DFT results

At the DFT-PBE level, orthorhombic LaScO3 (Pnma) shows an atomic volume of 13.6 A^3/atom. When it is measured, the volume is 13.31 Å³/atom (diffraction). At the SevenNet-0 (machine-learned potential) level, TiIn$_{3}$O$_{6}$ (R3) shows a heat of formation of -1.92 eV per atom. According to DFT-PBEsol, vacancy-ordered double perovskite Cs$_{2}$HfCl$_{6}$ has a cell parameter a of 10.33 Å, a density ρ of 3.955 g cm⁻³, a nearest-neighbor distance averaged over all atoms of 2.710 Å and a shortest interatomic distance d$_{min}$ of 2.439 Å. As measured, Cs2HfCl6 (Fm-3m) has a = 10.421 Å (300 K, powder X-ray diffraction) and a density of 3.9 g/cm³ (single crystal). At the MACE-MPA-0+D3(BJ) (machine-learned potential) level, phosphorus substituting for tellurium (P$_{\mathrm{Te}}$) (site 1 of 4) in MoTe$_{4}$Br (P$\bar{1}$) (1 out of 16) (remark: doubtful: it relaxed to a cell whose proportions differ from the given one's by over 8%) shows an energy of substitution of 0.74 eV. At the DFT-PBEsol level, MoP (P6$_{3}$/mmc) shows a heat of formation of -0.71 eV per atom. According to PET-MAD-S 1.6 (machine-learned potential), D019 Mg$_{3}$Al has an atomic volume of 20.5 A^3/atom. At the DFT-PBE level, GaAlAsSb (P3m1) (remark: doubtful) shows a Hill shear modulus of 27.15 GPa, a Hill Young's modulus E$_{H}$ of 69.79 GPa, a second-order elastic constant C$_{11}$ of 89.17 GPa, a second-order elastic constant C$_{12}$ of 46.51 GPa, a second-order elastic constant C$_{13}$ of 24.32 GPa and a second-order elastic constant C$_{33}$ of 118.8 GPa. At the DFT-PBEsol level, antimony substituting for germanium (Sb$_{\mathrm{Ge}}$) (next to 2 Si and 2 Sn) in SnSi$_{3}$Ge$_{4}$ (Amm2) (biaxial ε$_{∥}$ = +2.4% on (001), 12.5% Sb) shows a calculated E$_{gap}$ (HOMO-LUMO) of 0.000 eV. According to DFT-PBE, the (11$\bar{2}$0) surface of AgAl (R$\bar{3}$m) (8.9 Å slab) has a nearest-neighbor distance averaged over all atoms of 2.753 Å, a height difference between the highest and lowest nuclei in the film of 7.383 Å and a shortest interatomic distance d$_{min}$ of 2.695 Å. At the DFT-r2SCAN level, CdSO4 (cadmium sulfate) (Cmcm) shows a density ρ of 4.729 g cm⁻³, a nearest-neighbor distance averaged over all atoms of 1.606 Å, a cell parameter a of 6.788 Å, a unit cell dimension b of 6.314 Å, a lattice parameter c of 6.831 Å and an avg. distance from Cd to its 6 NNs of 2.388 Å. In the lab, CdSO4 (orthorhombic, Pmn21) shows a density of 4.69 g/cm³ (298 K). At the DFT-PBEsol level, a neutral nitrogen vacancy defect (Vac$_{\mathrm{N}}$) (site 6 of 8) in Ge$_{2}$SiN$_{4}$ (Pm) (28-atom simulation cell) shows an average outward breathing displacement of the defect's nearest neighbours of -0.100 Å and a displacement d$_{max}$ of the most displaced host atom of 0.115 Å. At the DFT-PBE level, a neutral silicon vacancy defect (Vac$_{\mathrm{Si}}$) (site 1 of 3) in HfTiZr$_{2}$Si$_{4}$O$_{16}$ (C2) (24-atom simulation cell) shows an average outward breathing displacement of the defect's nearest neighbours of 0.217 Å and a displacement d$_{max}$ of the most displaced host atom of 0.273 Å. According to DFT-PBEsol, the (11-20) surface of Al2CTe (R3m) (12.7 Å film) has an ionization potential of 4.51 eV. According to DFT-r2SCAN, the (001) surface of ThRu$_{2}$B$_{2}$ (Fddd) (7.5 Å slab) has a density of electronic states g(E) within roughly 0.2 eV on either side of the Fermi level of 0.551 states/eV per atom. According to DFT-HSE06, a neutral oxygen vacancy defect (Vac$_{\mathrm{O}}$) (next to 3 Ga and 1 Sc) in Sc$_{2}$InGaO$_{6}$ (P$\bar{3}$m1) (30-atom simulation cell) has a calculated width of the largest electronic gap close to E$_{F}$ of 2.568 eV and a calculated E$_{gap}$ (HOMO-LUMO) of 2.568 eV. According to DFT-PBE, the (010) surface of GaAlSe$_{3}$ (Cc) (13.7 Å slab) has a surface energy of 0.34 J m⁻².